First-principles data

Formula & Space group & System & Method & Remark & Result & measured \\
\hline
LuMoO4F & P-1 & - & DFT (PBEsol) & - & incompressibility 70 GPa & - \\
SiIn & Amm2 & - & DFT (r2SCAN) & - & cell volume per atom 21.4 Å³/atom & - \\
CaGeMg & F$\bar{4}$3m, no. 216 & - & HLE17 & - & hole eff. mass (directional harmonic avg.) 1.202 mₑ & - \\
AuAl & Pm-3m & - & DFT (PBEsol) & - & DOS within ~0.2 eV of E$_{F}$ 0.364 states/eV per atom; mean Fermi speed 10.33 10⁵ m/s & - \\
Cu$_{2}$HgSSnTe$_{3}$ & Cm, no. 8 & at 4.5 GPa & SG4 & - & DOS within ~0.2 eV of E$_{F}$ 0.054 states/eV per atom & - \\
Ag2HgGeTeSSe2 & P1 & - & DFT (PBEsol) & - & formation enthalpy -0.15 eV/atom & - \\
chalcopyrite InLiTe$_{2}$ & I$\bar{4}$2d, no. 122 & +1.6% biaxial strain in the (110) plane & DFT (r2SCAN) & - & lattice parameter a 6.504 Å; lattice constant c 12.88 Å; theoretical density 4.598 g/cm³; mean nearest-neighbour distance 2.791 Å; minimum first-shell coordination distance d$_{min}$ of In 2.816 Å; longest In bond length in the first coordination shell 2.823 Å & unstrained InLiTe2 (I-42d): a = 6.398, c = 12.46 Å; unstrained InLiTe2 (tetragonal, I-42d): density = 4.87 g/cm³ \\
Au$_{5}$Pd & Cmmm, no. 65 & - & hybrid DFT (HSE06) & - & formation enthalpy -0.08 eV/atom & - \\
Ag$_{2}$LiSbTe$_{4}$ & I$\bar{4}$2m, no. 121 & - & r2SCAN+SOC & doubtful: the gap is so narrow that the bands may be crossed or inverted & calculated smallest valence-to-conduction band gap at the same k-point 0.015 eV & - \\
LiNaS & F$\bar{4}$3m, no. 216 & - & rSCAN & - & calculated electronic band gap 3.68 eV & - \\
AlMo$_{2}$W & Fm$\bar{3}$m, no. 225 & - & r2SCAN-L & - & cell volume per atom 15.5 Å³/atom & - \\
Na2SnCl4F2 & C2/m & - & SG4 & - & average high-frequency dielectric constant 2.721; n$_{∞}$ (orientational average) 1.650 & - \\
CMgNi$_{2}$Ru & P4/mmm, no. 123 & - & DFT (r2SCAN) & - & calculated electronic band gap 0.00 eV & - \\
GaLuNa$_{2}$S$_{4}$ & I$\bar{4}$, no. 82 & - & DFT (r2SCAN) & - & cell volume per atom 25.8 Å³/atom & - \\
AlGa$_{2}$InSe$_{3}$Te & Cm, no. 8 & +0.8% biaxial strain in the (100) plane & mBEEF & - & calculated smallest valence-to-conduction band gap at the same k-point 1.062 eV & - \\
FeTaTe$_{3}$ & P2$_{1}$/m, no. 11 & - & DFT-LDA & - & DOS within ~0.4 eV of E$_{F}$ 0.622 states/eV per atom; electron spin polarization in an energy window around E$_{F}$ -11.55 %; highest spin moment of any atom 2.112 μ_B & - \\